Simulation summary

At the PBE level, CsCl-type ScAg shows a formation energy of -0.29 eV per atom. In the lab, it shows a formation enthalpy of -52.5 kJ/mol, or -0.272 eV/atom.

At the vdW-DF2 level, molybdenum tribromide (MoBr$_3$) in Pmmn, orthorhombic shows a formation energy of -0.64 eV per atom. In the lab, MoBr3 (phase not stated) shows a formation enthalpy of -284 kJ/mol (298 K).

According to revPBE+D3, C15 LaRh2 in Fd-3m has an average volume per atom of 18.1 Å³ per atom. In the lab, it shows a volume of 18.49 Å³/atom (diffraction).

According to r2SCAN+D3, Cs$_2$Hg$_3$I$_8$ in Cm, monoclinic has an average volume per atom of 45.6 Å³ per atom. In experiments on it, the volume is 45.23 Å³/atom (294 K, diffraction).

At the r2SCAN+D4 level, layered perovskite strontium pyroniobate in Cmc2$_1$, orthorhombic shows an average volume per atom of 13.8 Å³ per atom. In the lab, it shows a volume of 13.58 Å³/atom (diffraction).

At the optB86b-vdW level, B2 YRh shows a net magnetic moment μ of 0.00 μB/atom.

At the HSEsol level, Cs$_2$AgF$_4$ in Cmce, orthorhombic shows a local spin moment on Ag of 0.60 Bohr magnetons.

According to r2SCAN+D4, cuprous nitride (Cu$_3$N) in Pm$\bar{3}$m, cubic has a maximum phonon frequency at Γ with the non-analytical term correction of 689 1/cm and a LO(Γ) frequency of 689 1/cm.

At the B3LYP level, orthorhombic strontium hafnate in Pnma, orthorhombic (on the r2SCAN structure) shows a calculated E$_g$ (direct) of 6.18 eV. Experimentally, SrHfO3 (Pnma) has a band gap of 6.1 eV (film, spectroscopic ellipsometry).

At the r²SCAN level, Ni2TiSn in Fm-3m shows a net magnetic moment μ of 0.00 μB/atom.

According to optB86b-vdW, honeycomb lithium iridate has a formation energy of -1.52 eV per atom.

According to rVV10, erbium disilicide (ErSi$_2$) in P6/mmm, hexagonal has a lattice constant a of 4.115 angstrom and a c-axis length of 3.890 angstrom. As measured, it has a = 3.78 Å (hexagonal).

According to r²SCAN, A15 V$_3$Ir has an average volume per atom of 13.5 Å³ per atom. Experiment gives it a volume of 13.70 Å³/atom (diffraction).

According to PBEsol, gallium antimonide-I has a formation energy of -0.12 eV per atom. In experiments on it, the formation enthalpy is -41.9 kJ/mol.

According to vdW-DF3-opt2, Zr$_2$Ga in I4/mcm, tetragonal has a lattice constant a of 6.663 angstrom and a c-axis length of 5.411 angstrom. Experimentally, Zr2Ga (I4/mcm) has a = 6.712, c = 5.443 Å (CuAl2 type).

At the rVV10 level, tetragonal dimanganese boride shows a lattice constant a of 5.080 angstrom and a c-axis length of 4.156 angstrom. Experimentally, it has a = 5.149, c = 4.209 Å (tetragonal).